Simulation summary

[PBE] monoclinic ordered Ge0.25Si0.75 in C2: cell volume per atom = 19 Å3/atom
[EAM (force field)] L10 NiFe: cell volume per atom = 11 Å3/atom [experiment: volume 11.49 Å³/atom (diffraction)]
[PET-MAD-S 1.6 (machine-learned potential)] Cd3S2Se in P2/m: cell volume per atom = 21 Å3/atom
[SevenNet-0 (machine-learned potential)] orthorhombic PdPtCo2 in Pmmm: cell volume per atom = 13 Å3/atom
[PET-MAD-S 1.6 (machine-learned potential)] trigonal TlKBr2 in P-3m1: cell volume per atom = 37 Å3/atom
[PBEsol] tetragonal NbHfO4 in P-4m2: cell volume per atom = 11 Å3/atom
[PBE] tetragonal ordered Sc0.8Al0.2N in I4/mmm, -2% uniaxial strain along [100]: cell volume per atom = 11 Å3/atom
[PET-OMat-S (machine-learned potential)] trigonal ordered Cd0.5Zn0.5Te in P3m1, -2.4% biaxial strain in the (0001) plane: cell volume per atom = 32 Å3/atom
[PBE] hexagonal cesium iodide in P63/mmc, at 1 GPa: cell volume per atom = 55 Å3/atom [experiment: CsI (Pm-3m) at ambient pressure: volume 47.62 Å³/atom (diffraction)]
[PET-OMat-S (machine-learned potential)] Cu2InScO4 in P-3m1, -0.75% biaxial strain in the (11-20) plane: cell volume per atom = 14 Å3/atom
[revPBE+D3(BJ)] SD-Li2PNO2, +2% biaxial strain in the (010) plane: cell volume per atom = 10 Å3/atom
[r2SCAN] rhombohedral bismuth antimonide in R3m: cell volume per atom = 34 Å3/atom
[r2SCAN+D3(BJ)] trigonal InB2N2Sb in P3m1, at 6 GPa: cell volume per atom = 11 Å3/atom
[vdW-DF-cx] orthorhombic ScB2N3 in Fmm2: cell volume per atom = 10 Å3/atom
[PET-OMat-S (machine-learned potential)] trigonal hafnium monocarbide in P3m1: cell volume per atom = 16 Å3/atom
[PBEsol] trigonal MoTa5C3N3 in P3m1, +1% uniaxial strain along [11-20]: cell volume per atom = 11 Å3/atom
[MACE-MPA-0 (machine-learned potential)] monoclinic In2GeO2 in C2/c: cell volume per atom = 20 Å3/atom
[LDA] rhombohedral VNaSe2 in R-3m: cell volume per atom = 20 Å3/atom
[EAM (force field)] tetragonal NiCo2Fe3 in P4/mmm: cell volume per atom = 11 Å3/atom
[r2SCAN] tetragonal Al2CoRh in P4/mmm: cell volume per atom = 12 Å3/atom
[PET-OMat-S+D3(BJ) (machine-learned potential)] trigonal SnZrHfSe6 in P3m1, +2% biaxial strain in the (0001) plane: cell volume per atom = 26 Å3/atom
[PBE+D3(BJ)] trigonal ReMoS2Se2 in P3m1: cell volume per atom = 18 Å3/atom
[LDA] B2 nickel titanium in Pm-3m: cell volume per atom = 13 Å3/atom [experiment: TiNi (P21/m): volume 13.69 Å³/atom (diffraction)]
[r2SCAN] monoclinic ordered Hf0.5Zr0.25Ti0.25Si in Pm, -1.6% biaxial strain in the (010) plane: cell volume per atom = 16 Å3/atom
[PBEsol] rhombohedral Pd3Pt in R-3m: cell volume per atom = 15 Å3/atom
[PBEsol] orthorhombic ordered Au3Sn0.5Ge0.5 in Pmm2, -1.6% biaxial strain in the (001) plane: cell volume per atom = 18 Å3/atom
[PBEsol] cubic Ni3Zr3Sb4 in I-43d, at 5 GPa: cell volume per atom = 18 Å3/atom [experiment: Ni3Zr3Sb4 (I-43d) at ambient pressure: volume 18.60 Å³/atom (295 K, diffraction)]
[WC] rhombohedral ordered Al1.5Ga0.5O3 in R3: cell volume per atom = 9 Å3/atom
[PBE+D3(BJ)] In2Ga2SSe3 in P3m1, -3% uniaxial strain along [11-20]: cell volume per atom = 26 Å3/atom
[PET-OMAD-S+D3(BJ) (machine-learned potential)] thenardite-type silver(I) sulfate, -3% biaxial strain in the (100) plane: cell volume per atom = 13 Å3/atom [experiment: unstrained Ag2SO4 (Fddd): volume 13.40 Å³/atom (diffraction)]
[GFN1-xTB (tight binding)] ruthenium metal: cell volume per atom = 14 Å3/atom [experiment: volume 13.57 Å³/atom (diffraction)]
[SevenNet-0 (machine-learned potential)] HfTi3NbN5 in R3m: cell volume per atom = 10 Å3/atom